Computed values

formula	space group	case	functional	remark	result	lab value
GaFeMo	I4mm, no. 107	(100) facet, 7.1 Å slab	LDA	doubtful	workfunction 4.3 eV	-
In2MoO6	P42/mnm	(001) surface, 19.3 Å film	PBEsol0	-	calculated electronic band gap 3.1 eV	-
Ga₂TeSe	P6₃mc, no. 186	2D sheet, 1 monolayer	PBE+D3	doubtful	E_vac − E_VBM 5.1 eV	-
NbTa₃	Fm3̄m, no. 225	-	GGA-PBEsol	-	electronic density of states near the Fermi level (within about 0.4 eV) 1.294 states/eV per atom; highest Γ-point phonon frequency of the simulation cell 191.1 1/cm; mixing enthalpy (reference states: Nb and Ta, both in space group Im3̄m) -0.777 meV per atom	-
GeSi₃O₈	Immm, no. 71	neutral V(Si) defect (site 1 of 2), periodic cell with 36 atoms	GGA-PBE	-	mean radial displacement of the defect's first coordination shell (positive outward) 0.131 Å; largest displacement of a host atom 0.135 Å	-
Ge3Si2C3	P3m1	neutral Ge-on-Si antisite (site 1 of 2), 32-atom cell, from the pure elements	GGA-PBE	-	formation enthalpy 0.7 eV	-
GeP	C2/m, no. 12	-	PBE+D3(BJ)	-	orientationally averaged effective hole mass (harmonic average) 0.173 mₑ	-
ilmenite-type TiNiO₃	-	(0001) facet, 18.4 Å slab	PBEsol+U	doubtful: it includes the strain energy of another functional's geometry	γ_surf 2.0 J/m^2	-
Al₃NiPtTi	Amm2, no. 38	(010) facet, 5.8 Å slab	SevenNet-l3i5 (machine-learned potential)	-	γ_surf 1.3 J/m^2	-
Al₂AsP	P3m1, no. 156	(112̄0) facet, 5.9 Å slab	HSE06@PBE	-	conduction band minimum below the vacuum level 4.2 eV	-
GeSe	Pnma, no. 62	neutral V(Se) defect, +2% biaxial (100) strain, 32-atom supercell, Se-rich conditions	SCAN	doubtful: it includes the strain energy of another functional's geometry	formation enthalpy 2.5 eV	-
AlGa₂InAs₄	R3m, no. 160	(112̄0) facet, 6.2 Å slab	GGA-PBE	-	γ_surf 0.6 J/m^2	-
Pt₂Si₃	P6₃/mmc, no. 194	(0001) facet, 18.2 Å slab	rSCAN	doubtful: it includes the strain energy of another functional's geometry	γ_surf 1.2 J/m^2	-
β-ZnP2	P21/c	(001) surface, 11.2 Å film	GGA-PBE	-	conduction band minimum below the vacuum level 4.8 eV	-
D022 TiAl3	I4/mmm	neutral Ti vacancy, 36-atom cell, Al-rich	r²SCAN	-	formation enthalpy 0.9 eV	-
B19 TiPt	Pmma	(001) surface, 9.6 Å film	r²SCAN	-	workfunction 3.9 eV	-
InScYN₃	Imm2, no. 44	C(N) defect (next to 1 In, 4 Sc and 1 Y), 16.7% C-doped, under -1% (100) epitaxial strain	GGA-PBE	doubtful: the moment doesn't fit the electron count, so bands are partly filled on this k-mesh	calculated electronic gap between occupied and empty levels 0.000 eV	-
ZnSiN₂	R3m, no. 160	C(N) defect (next to 1 Si), substitution level 1/14	HSE03	-	calculated largest Eg near the Fermi energy 0.776 eV; calculated electronic gap between occupied and empty levels 0.000 eV; net spin magnetisation per cell 0.998 μ_B; largest atomic spin magnetic moment 0.250 μ_B	-
Si₅C₃	Pm, no. 6	-	PBEsol+D3	-	electronic density of states near the Fermi level (within about 0.4 eV) 0.140 states/eV per atom	-
In2GaAlO6	P-6m2	neutral Ga-on-In antisite, 30-atom cell	HSE06@PBE	-	calculated largest Eg near the Fermi energy 3.390 eV; calculated electronic gap between occupied and empty levels 3.390 eV	-
arsenopyrite-type RuSbTe	P21/c	(001) surface, 12.1 Å film	r²SCAN	-	calculated electronic band gap 0.0 eV	bulk RuSbTe (P21/c): band gap = 0.5 eV (thermal gap, from data above 500 K, resistivity vs temperature)
In₂AgNa₃	Fd3̄m, no. 227	Ge(In) defect, substitution level 1/8	GGA-PBEsol	-	electronic density of states near the Fermi level (within about 0.4 eV) 0.341 states/eV per atom	-
BiSb₃Te₆	-	As(Te) defect (site 1 of 6) in a sheet, substitution level 1/12	GGA-PBEsol	doubtful	net spin magnetisation per cell 0.332 μ_B; largest atomic spin magnetic moment 0.021 μ_B	-
CuO	-	2D sheet	GGA-PBEsol	-	workfunction 5.0 eV	-
Fe	Fm-3m	(111) surface, 7.9 Å film	LDA	doubtful	γ_surf 3.5 J/m^2	Fe (Im-3m): mean surface energy = 2.17 J/m²
PbSi₅C₆	P3m1, no. 156	B(Si) defect (site 3 of 5), substitution level 1/15	revPBE	doubtful	net spin magnetisation per cell 0.174 μ_B; largest atomic spin magnetic moment 0.017 μ_B	-
Bi2Sb2Se3TeS2	Cm	-	PBE+D3(BJ)	doubtful: the gap is so narrow that the bands may be inverted	me* 0.28 mₑ	-
NiRuZrSi₂	F222, no. 22	-	GGA-PBE	-	average volume per atom 15 A^3/atom	-
Pb₂SSe	R3̄m, no. 166	-	r²SCAN	doubtful: it includes the strain energy of another functional's geometry	formation energy per atom -0.7 eV atom⁻¹	-
Sc₂O₃	P3̄m1, no. 164	-	GGA-PBEsol	-	average volume per atom 11 A^3/atom	Sc2O3 (Ia-3): volume = 11.89 Å³/atom (296 K, diffraction)
NiCoTiSi₃	R3m, no. 160	vanadium-on-titanium substitution, at a (0001) biaxial strain of -1% (ordered structure's axes), site fraction 1/4	GGA-PBE	doubtful	electronic density of states near the Fermi level (within about 0.4 eV) 0.344 states/eV per atom	-
SnSi3	R3m	-	PET-MAD-S 1.6 (machine-learned potential)	-	average volume per atom 24 A^3/atom	-